Task: estimate the r2SCAN meta-GGA result for monoclinic NbVO5 (space group Cm) (sheared by +2.25% between the [010] and [100] axes).
Answer: calculated minimum vertical band gap 2.236 eV

Q: What does DFT (PBE) give for orthorhombic GaSc6AlN8 (space group Pmm2)?
A: The calculated minimum vertical band gap is 0.455 eV.

Task: estimate the HSE06 hybrid DFT result for monoclinic Ge2BiSbTe5 (space group Cm) ((010)-plane biaxial strain: +3%).
Answer: calculated minimum vertical band gap 0.453 eV

Q: What does HSE06 hybrid DFT give for β-Si3N4 (space group P63/m)?
A: The calculated minimum vertical band gap is 6.004 eV.
As measured, Si3N4 (c (cubic), Fd-3m) has a band gap of 4.8 eV.

Q: What does PBE+D4 give for perovskite KMgF3 (uniaxially strained by -1.5% along [110])?
A: The calculated minimum vertical band gap is 7.222 eV.

Task: estimate the HSE06@PBE result for monoclinic SnWO5 (space group Pm).
Answer: calculated minimum vertical band gap 2.696 eV

Task: estimate the GW (G₀W₀@PBE) result for antiperovskite Sr3NP (space group Pm-3m).
Answer: calculated minimum vertical band gap 1.064 eV

Q: What does HSE06@PBE give for orthorhombic HGaO2 (space group Pnnm)?
A: The calculated minimum vertical band gap is 4.645 eV.
As measured, HGaO2 (α, Pnma) has an optical gap of 5.27 eV (direct allowed transition, sol-gel dip-coated film on quartz, UV-VIS absorption).

Q: What does GLLB-SC give for tetragonal perovskite BaTiO3 (in the PbTiO3 lattice)?
A: The calculated minimum vertical band gap is 4.402 eV.
When unstrained BaTiO3 (tetragonal, P4mm) is measured, the smallest direct gap is 3.05 eV (single crystal, 298 K, from k^2 extrapolation, optical absorption edge).

Task: estimate the PBEsol+U result for rhombohedral Cd2HfSnO6 (space group R3).
Answer: calculated minimum vertical band gap 1.726 eV

Q: What does DFT (PBE) give for Cd2TiSnO6 (space group R3) (+1% biaxial strain in the (0001) plane)?
A: The calculated minimum vertical band gap is 2.309 eV.

Q: What does HSE06@PBE give for cubic perovskite PbSnO3 (space group Pm-3m)?
A: The calculated minimum vertical band gap is 3.830 eV.
As measured, PbSnO3 (Fd-3m) has a band gap of 2.8 eV (powder, UV-vis diffuse reflectance).

Task: estimate the LDA+U+SOC result for cubic Ba2ZrTiO6 (space group Fm-3m) (+1.6% biaxial strain parallel to (110), zero out-of-plane strain).
Answer: calculated minimum vertical band gap 2.567 eV

Q: What does rev-vdW-DF2 give for tetragonal NaCa2LaTi4O12 (space group P-42m) ((100)-plane biaxial strain: -0.8%)?
A: The calculated minimum vertical band gap is 1.873 eV.

Task: estimate the WC result for rutile HfO2.
Answer: calculated minimum vertical band gap 3.952 eV
In the lab, HfO2 (phase not stated) shows a smallest direct gap of 5.9 eV.

Task: estimate the HSE06@PBE result for 2H-MoTe2 (space group P63/mmc) ((0001)-plane biaxial strain: +1.5%).
Answer: calculated minimum vertical band gap 1.401 eV
In the lab, unstrained MoTe2 (P63/mmc) shows a smallest direct gap of 1.03 eV (room-temperature photoluminescence).

Task: estimate the GW (G₀W₀@PBE) result for MgZnO2 (space group P3m1) (+3% biaxial strain in the (0001) plane).
Answer: calculated minimum vertical band gap 3.309 eV
Experimentally, MgZnO2 (alloy, P63mc) has a band gap of 4.5 eV (film).

Task: estimate the HSEsol result for Cu2H2OS (space group Pm).
Answer: calculated minimum vertical band gap 1.325 eV

Task: estimate the HSE06 hybrid DFT result for α-cristobalite SiO2.
Answer: calculated minimum vertical band gap 7.633 eV
In experiments on SiO2 (P42/mnm), the optical gap is 8.75 eV (single crystal, 290 K, optical absorption threshold).

Task: estimate the HSEsol result for wurtzite ZnSe.
Answer: calculated minimum vertical band gap 2.430 eV
When ZnSe (P63mc) is measured, the band gap is 2.8 eV (wurtzite).

Task: estimate the HSE06@PBE result for orthorhombic Pb2BiTaO6 (space group Pmm2) (at p = 1.5 GPa).
Answer: calculated minimum vertical band gap 2.696 eV

Task: estimate the GW (G₀W₀@PBE) result for Bi2InGaO6 (space group P-6m2).
Answer: calculated minimum vertical band gap 2.633 eV

Q: What does DFT-LDA give for trigonal GeBi4Te7 (space group P-3m1)?
A: The calculated minimum vertical band gap is 0.329 eV.
Experiment gives GeBi4Te7 (P-3m1) a band gap of 0.21 eV (powder, temperature dependence of resistivity in the intrinsic region).

Q: What does r²SCAN+D3(BJ) give for W4S5Se3 (space group Cm) (Cm order with 40% unlike pairs)?
A: The calculated minimum vertical band gap is 1.605 eV.